compound, symmetry, system, theory, remark, result, measured
GaAlN2, P4/mmm, -, DFT (r2SCAN), without LO-TO splitting, ω_max(Γ) 671 1/cm, -
Mn3AlC, Pm-3m, at 10 GPa, DFT (PBEsol), -, DOS within ~0.2 eV of EF 0.712 states/eV per atom; spin polarization near the Fermi level -36.63 %; maximum local spin moment 1.182 Bohr magnetons, "Mn3AlC (perovskite type, Pm-3m) at ambient pressure: ordered moment = 1.25 μB (for Mn)"
Hf4ZrNbN6, P3m1, "(0001) biaxial strain, ε = -1.5%", PET-OMat-S (machine-learned potential), -, strain-induced change in total energy 6.468 meV/atom; average in-plane stress (σxx + σyy)/2 (tensile > 0) -5.994 GPa, -
Zr2SSe2Te, P3m1, [1-100] axis strained uniaxially by +1%, DFT (PBEsol), -, DOS within ~0.4 eV of EF 0.467 states/eV per atom, -
NbTeF2, P4/mmm, "+3.6% biaxial strain in the (001) plane, other dimensions held", MACE-MPA-0 (machine-learned potential), -, strain-induced change in total energy 38.61 meV/atom; average in-plane stress (σxx + σyy)/2 (tensile > 0) 6.982 GPa, -
CsRbPt3S4, Cmmm, -, DFT (r2SCAN), -, mass per unit volume 6.487 g/cm^3; nearest-neighbor distance averaged over all atoms 2.650 angstrom; lattice parameter a 10.95 angstrom; unit-cell parameter b 13.53 angstrom; c-axis lattice parameter 6.439 angstrom, -
lithiophilite (lithium manganese(II) phosphate), -, -, HSEsol, not the ground state, computed band-gap energy 4.6 eV, -
WC-type niobium(III) nitride, -, -, PET-OMat-S (machine-learned potential), -, "elastic stiffness coefficient c44 197.3 GPa; Hill-averaged Poisson ratio 0.227; polycrystalline longitudinal elastic wave velocity vl 8.637 km/s; speed of sound (shear waves, polycrystal) 5.131 km/s; Debye temperature (elastic) 758.0 K", "NbN (hexagonal epsilon-NbN, P63/mmc): Poisson's ratio = 0.272 (ceramic, 300 K, ultrasonic interferometry), longitudinal speed of sound = 8.77 km/s (ceramic, 300 K, ultrasonic interferometry), transverse speed of sound = 4.91 km/s (ceramic, 300 K, ultrasonic interferometry); NbN (phase not stated): Debye temperature = 309 K"
Sr2PbHf3O9, P4/mmm, at 4 GPa, hybrid DFT (HSE06), -, computed minimum direct band gap 4.470 eV, -
wurtzite gallium mononitride, -, -, MACE-MPA-0 (machine-learned potential), -, frequency of the lowest Γ-point optical mode (negative values denote imaginary frequencies) 136.2 1/cm, -
GaAlO3, R-3c, -, AM05, doubtful: it includes the strain energy of another functional's geometry, formation energy -2.4 eV per atom, -
Ti4GeCSn2, Pm, -, PET-OMat-S (machine-learned potential), -, formation energy -0.1 eV per atom, -